First-principles data

1. CuPtMo2 (space group Pmm2): PBEsol bulk modulus B_0 266 GPa
2. CsClF2 (space group Pnnm): PET-MAD-S 1.6 (machine-learned potential) bulk modulus B_0 13 GPa
3. Al2In6O (space group Fm-3m): HSE03 bulk modulus B_0 43 GPa
4. AlIn4P3N2 (space group Cm): PET-MAD-S 1.6 (machine-learned potential) bulk modulus B_0 90 GPa
5. Bi2Ca3Sr2O2 (space group P-4m2): PBEsol bulk modulus B_0 50 GPa
6. AlPdHf4 (space group I422): PBEsol bulk modulus B_0 131 GPa
7. CdGaSbSe (space group R3m): PET-OMat-S (machine-learned potential) bulk modulus B_0 42 GPa
8. TiSiO4 (titanium orthosilicate) (space group Cmmm): LDA bulk modulus B_0 276 GPa
9. ordered HgS0.8Se0.2 (space group I4/mmm): PBEsol bulk modulus B_0 79 GPa
10. ordered LaSn0.75Ge0.25 (space group Cm): SevenNet-l3i5 (machine-learned potential) bulk modulus B_0 51 GPa
11. TiZrBi (space group I4/mmm): PBEsol bulk modulus B_0 95 GPa
12. HgCdMgTe3 (space group P3m1): PBEsol bulk modulus B_0 40 GPa
13. In3GaN4 (space group Cm): PBEsol bulk modulus B_0 144 GPa
14. RhNaS2 (space group R-3m): PBEsol bulk modulus B_0 72 GPa
15. In2BP3 (space group Imm2): PBEsol bulk modulus B_0 85 GPa
16. BAl3P3Sb (space group Amm2): PBEsol bulk modulus B_0 87 GPa
17. MgTiO3 (magnesium titanate) (space group Cmcm): MACE-MPA-0+D3(BJ) (machine-learned potential) bulk modulus B_0 189 GPa; vs lab value: MgTiO3 (R-3): bulk modulus = 161 GPa (single crystal, high-pressure single-crystal X-ray diffraction)
18. ZnBeLi2Sb2 (space group P-4m2): PBEsol bulk modulus B_0 51 GPa
19. Tl4IrO4 (space group C2/m): MACE-MPA-0 (machine-learned potential) (remark: doubtful: it relaxed to a cell whose proportions differ from the given one's by over 8%) bulk modulus B_0 16 GPa
20. HfTa2B6 (space group P6/mmm): PBEsol bulk modulus B_0 300 GPa
21. MoW2Ta (space group C2/m): SevenNet-l3i5 (machine-learned potential) bulk modulus B_0 279 GPa
22. PdCoNbSi2 (space group I-4m2): HSE06 (remark: doubtful) bulk modulus B_0 185 GPa
23. Ti2InAl (space group P4/mmm): PET-OMat-S (machine-learned potential) bulk modulus B_0 100 GPa
24. Ti2Ir3Al (space group P4/mmm): HSE06 bulk modulus B_0 255 GPa
25. C4F12P2 (space group P-1): PET-MAD-S 1.6+D3(BJ) (machine-learned potential) bulk modulus B_0 10 GPa
26. ZrPtPd2 (space group P4/mmm): MACE-MPA-0 (machine-learned potential) bulk modulus B_0 208 GPa
27. Al2Ag2Mg (space group C2/m): PET-MAD-S 1.6 (machine-learned potential) bulk modulus B_0 80 GPa
28. AgZr4Hf (space group P4/mmm): PBEsol bulk modulus B_0 105 GPa
29. CaLaPt2As2 (space group P-3m1): PBEsol bulk modulus B_0 95 GPa
30. HfNH (space group F-43m): r2SCAN bulk modulus B_0 221 GPa
31. Pb2SrCs2Se4 (space group C2/m): SevenNet-l3i5 (machine-learned potential) bulk modulus B_0 16 GPa
32. Nb3SeTe8 (space group C2/m): rVV10 bulk modulus B_0 37 GPa